Simulation summary

NiAu2InBi [P3m1] by MACE-MPA-0 (machine-learned potential) -> elastic stiffness coefficient c44 2.59 GPa, ν_VRH 0.458, v_L (polycrystal) 2.433 km/s, isotropic aggregate V_S 0.680 km/s, θ_D from the mean sound velocity 80.79 K
Heusler Co2FeGe [Fm-3m] by r²SCAN -> elastic stiffness coefficient c12 166.7 GPa, elastic stiffness coefficient c44 136.6 GPa, max. atomic spin moment m_s 3.143 Bohr magnetons, ν_VRH 0.291, v_L (polycrystal) 6.274 km/s, isotropic aggregate V_S 3.404 km/s
AgH₄C₂N₃Te₂ [P2₁/c, No. 14] by SevenNet-0+D3(BJ) (machine-learned potential) (remark: doubtful: it relaxed to a cell whose proportions differ from the given one's by over 8%) -> K_0 19 GPa
CInZr₂ MAX phase by MACE-MPA-0 (machine-learned potential) -> V/N 18.4 Å3/atom
Hg3ZnS4 [Amm2] by Stillinger-Weber (force field) -> K_0 69 GPa
Ir₂Tl₅ [C2/c, No. 15] by GGA-PBEsol -> D(E) averaged from about 0.4 eV below to about 0.4 eV above E_F 0.509 states/eV per atom, modulus of rigidity (Hill average) 20.80 GPa, VRH Young's modulus 57.01 GPa, ν_VRH 0.370, v_L (polycrystal) 2.628 km/s, isotropic aggregate V_S 1.193 km/s
gray elemental selenium by r2SCAN+D3(BJ) -> modulus of rigidity (Hill average) 10.92 GPa, VRH Young's modulus 27.57 GPa, elastic stiffness coefficient c11 20.72 GPa, elastic stiffness coefficient c12 7.60 GPa, elastic stiffness coefficient c13 19.72 GPa [experimental value: shear modulus = 9 GPa, Young's modulus = 24 GPa, C11 = 19.8 GPa (single crystal), C12 = 6.6 GPa (single crystal), C13 = 26.2 GPa (hexagonal, single crystal, 300 K)]
BaGe₇P₁₂ [R3̄, No. 148] by MACE-MPA-0 (machine-learned potential) -> modulus of rigidity (Hill average) 24.98 GPa, VRH Young's modulus 63.96 GPa, elastic stiffness coefficient c11 91.56 GPa, elastic stiffness coefficient c12 33.91 GPa, elastic stiffness coefficient c13 25.87 GPa, elastic stiffness coefficient c33 83.32 GPa